Simulation summary

crystal  symmetry  system  experimental value  theory  remark  result
Th2AuZn3  Fmmm  -  -  DFT-r2SCAN  -  density 10.93 g/cm³; energy above competing phases 10 meV/atom; cohesive energy 3.72 eV/atom; states at Fermi level 0.82 per eV per atom
TaSe3  P2_1/m  -  -  r2SCAN+rVV10  -  volume 22 Å³/atom
HfTeSe4  P2/m  -  -  r2SCAN+D4  -  exfoliation energy 14.2 meV/Å²
Hf3InC2  P63/mmc  (10-10) surface  -  DFT-r2SCAN  -  work function 3.7 eV
MgTi3Co4  R-3m  -  -  DFT-r2SCAN  -  bulk modulus 145 GPa
Fe8Al3  R-3m  -  -  DFT-r2SCAN  -  formation energy -0.2 eV/atom
SrV4O10  P-1  -  -  r2SCAN+U  -  free energy of adsorbed OH 1.63 eV
K2Sb4S7  C2/c  -  volume 27.20 Å³/atom (diffraction)  DFT-r2SCAN  -  volume 28 Å³/atom
Sr2Co4GaSi3  P4mm  -  -  DFT-r2SCAN  -  formation energy -0.4 eV/atom
CrTiTe4  C2/m  -  -  r2SCAN+rVV10  -  density 6.30 g/cm³; energy above competing phases 14 meV/atom; cohesive energy 3.71 eV/atom; states at Fermi level 0.35 per eV per atom
Mn3SnC  Pm-3m  (100) surface plane  -  RPBE  relaxed again into space group R-3m, with a volume 8% smaller than its try's  adsorption energy of C by RPBE 1.67 eV
Sr4Ti3O10  I4/mmm  point defect F_i  -  DFT-r2SCAN  -  volume that one added F atom takes up 8.6 Å³; change of the cell's net moment with one F atom added 0.92 μB
Nb2Pt  P4_2/mnm  (211) surface plane  -  DFT-r2SCAN  -  surface energy 2.6 J/m2
TaGe  Immm  -  -  DFT-r2SCAN  -  shear modulus 84 GPa; Young's modulus 217 GPa
La2MgNbO6  P2_1/c  point defect Pd_i  -  DFT-r2SCAN  -  binding energy of one added Pd atom -4.02 eV; volume that one added Pd atom takes up 16.3 Å³; change of the cell's net moment with one Pd atom added -2 μB
Zr5BN4  R-3m  (10-17) surface plane  -  DFT-r2SCAN  -  surface energy 1.8 J/m2
CePt4B  P6/mmm  (10-12) surface plane  -  DFT-r2SCAN  -  surface energy 1.6 J/m2
Cs2HfO3  Cmcm  (100) surface plane  -  DFT-r2SCAN  -  surface energy 0.3 J/m2
Cr3Si-type Nb3Rh  -  (211) surface plane, slab: large  -  the study of adsorption in BEEF-vdW (on RPBE's structures)  -  spread of the adsorption energy of H over BEEF-vdW's ensemble 0.06 eV
La3Se4  I-43d  -  -  r2SCAN+rVV10  -  shear modulus 27 GPa; Young's modulus 73 GPa
YPdGa2  Cmcm  (010) surface plane  -  RPBE  -  adsorption energy of C by RPBE 2.345 eV; adsorption energy of CH3 by RPBE 0.87 eV; adsorption energy of C less that of CH3 by RPBE 1.48 eV
CoNi3Si8  Pm-3m  (111) surface plane, spin polarization neglected  -  DFT-r2SCAN  -  work function 4.8 eV
Y24Cu7VO48  P1  -  -  r2SCAN+U  the magnetic order is undecided  largest atomic moment 0.71 μB; magnetisation 0.00 T; lead of parallel spins over the best other order 0.0 meV per magnetic atom
TmFe2B2  I4/mmm  -  -  DFT-r2SCAN  4f moments left out  magnetic moment 0.7 μB/atom